{"compound": "Rb2MoCl4", "space_group": "No. 139", "method": "r²SCAN+rVV10", "largest site-resolved magnetic moment [Bohr magnetons]": 0.73, "magnetisation μ0M [T]": 0.00, "energy of the lowest non-ferromagnetic order relative to the ferromagnetic state [meV per magnetic atom]": -121}
{"compound": "VCo2Pt2", "space_group": "No. 166", "method": "r2SCAN meta-GGA", "remark": "the magnetic order is undecided", "largest site-resolved magnetic moment [Bohr magnetons]": 2.06, "magnetisation μ0M [T]": 0.64, "magnitude of the spin polarisation of the Fermi-level density of states [%]": 15}
{"compound": "LiMnPO4", "space_group": "No. 63", "method": "r²SCAN+U", "largest site-resolved magnetic moment [Bohr magnetons]": 4.25, "magnetisation μ0M [T]": 0.00, "energy of the lowest non-ferromagnetic order relative to the ferromagnetic state [meV per magnetic atom]": -15, "experiment": "LiMnPO4 (olivine, Pnma): ordered moment = 5.2 μB (for Mn, neutron diffraction)"}
{"compound": "ScCrTcRu", "space_group": "No. 216", "method": "r2SCAN meta-GGA", "largest site-resolved magnetic moment [Bohr magnetons]": 1.56, "magnetisation μ0M [T]": 0.00, "magnitude of the spin polarisation of the Fermi-level density of states [%]": 0.0, "energy of the lowest non-ferromagnetic order relative to the ferromagnetic state [meV per magnetic atom]": -46}
{"compound": "RuV2O6", "space_group": "P21/c", "method": "r2SCAN meta-GGA", "largest site-resolved magnetic moment [Bohr magnetons]": 0.45, "magnetisation μ0M [T]": 0.00, "magnitude of the spin polarisation of the Fermi-level density of states [%]": 84, "energy of the lowest non-ferromagnetic order relative to the ferromagnetic state [meV per magnetic atom]": -82}
{"compound": "ReGa4", "space_group": "No. 123", "method": "r2SCAN meta-GGA", "largest site-resolved magnetic moment [Bohr magnetons]": 0.61, "magnetisation μ0M [T]": 0.00, "magnitude of the spin polarisation of the Fermi-level density of states [%]": 0.0, "energy of the lowest non-ferromagnetic order relative to the ferromagnetic state [meV per magnetic atom]": -3}
{"compound": "TiVSe4", "space_group": "No. 10", "method": "r2SCAN meta-GGA", "remark": "the magnetic order is undecided", "largest site-resolved magnetic moment [Bohr magnetons]": 1.33, "magnetisation μ0M [T]": 0.11, "magnitude of the spin polarisation of the Fermi-level density of states [%]": 62, "energy of the lowest non-ferromagnetic order relative to the ferromagnetic state [meV per magnetic atom]": 3}
{"compound": "CsAlVF6", "space_group": "No. 216", "method": "r2SCAN meta-GGA", "largest site-resolved magnetic moment [Bohr magnetons]": 2.37, "magnetisation μ0M [T]": 0.27, "energy of the lowest non-ferromagnetic order relative to the ferromagnetic state [meV per magnetic atom]": 0.0}
{"compound": "TcF4", "space_group": "No. 64", "method": "r²SCAN+rVV10", "largest site-resolved magnetic moment [Bohr magnetons]": 1.56, "magnetisation μ0M [T]": 0.00, "energy of the lowest non-ferromagnetic order relative to the ferromagnetic state [meV per magnetic atom]": -43}
{"compound": "Cs2CuF4", "space_group": "No. 64", "method": "r2SCAN meta-GGA", "remark": "the magnetic order is undecided", "largest site-resolved magnetic moment [Bohr magnetons]": 0.75, "magnetisation μ0M [T]": 0.09, "energy of the lowest non-ferromagnetic order relative to the ferromagnetic state [meV per magnetic atom]": 0.0}
{"compound": "FeNbO4", "space_group": "No. 109", "method": "r²SCAN+rVV10", "largest site-resolved magnetic moment [Bohr magnetons]": 3.86, "magnetisation μ0M [T]": 0.00, "energy of the lowest non-ferromagnetic order relative to the ferromagnetic state [meV per magnetic atom]": -129}
{"compound": "ThNi5", "space_group": "No. 191", "method": "r2SCAN meta-GGA", "largest site-resolved magnetic moment [Bohr magnetons]": 0.40, "magnetisation μ0M [T]": 0.19, "magnitude of the spin polarisation of the Fermi-level density of states [%]": 49, "energy of the lowest non-ferromagnetic order relative to the ferromagnetic state [meV per magnetic atom]": 16}
{"compound": "Lu6Co6Ni16Al", "space_group": "No. 156", "method": "r2SCAN meta-GGA", "remark": "the magnetic order is undecided", "largest site-resolved magnetic moment [Bohr magnetons]": 1.89, "magnetisation μ0M [T]": 0.00, "magnitude of the spin polarisation of the Fermi-level density of states [%]": 0.0, "energy of the lowest non-ferromagnetic order relative to the ferromagnetic state [meV per magnetic atom]": -1}
{"compound": "Li2FeSiO4", "space_group": "No. 4", "method": "r²SCAN+U", "largest site-resolved magnetic moment [Bohr magnetons]": 3.30, "magnetisation μ0M [T]": 0.00, "energy of the lowest non-ferromagnetic order relative to the ferromagnetic state [meV per magnetic atom]": -10}
{"compound": "CsCuCl3", "space_group": "No. 60", "method": "r2SCAN meta-GGA", "largest site-resolved magnetic moment [Bohr magnetons]": 0.59, "magnetisation μ0M [T]": 0.00, "energy of the lowest non-ferromagnetic order relative to the ferromagnetic state [meV per magnetic atom]": -2, "experiment": "CsCuCl3 (P6122): ordered moment = 0.58 μB (for Cu, at 4.2 K, by neutron diffraction, on a single crystal)"}
{"compound": "Cs2AgMnCl6", "space_group": "No. 225", "method": "r²SCAN+U+rVV10", "largest site-resolved magnetic moment [Bohr magnetons]": 4.16, "magnetisation μ0M [T]": 0.18, "magnitude of the spin polarisation of the Fermi-level density of states [%]": 100, "energy of the lowest non-ferromagnetic order relative to the ferromagnetic state [meV per magnetic atom]": 69}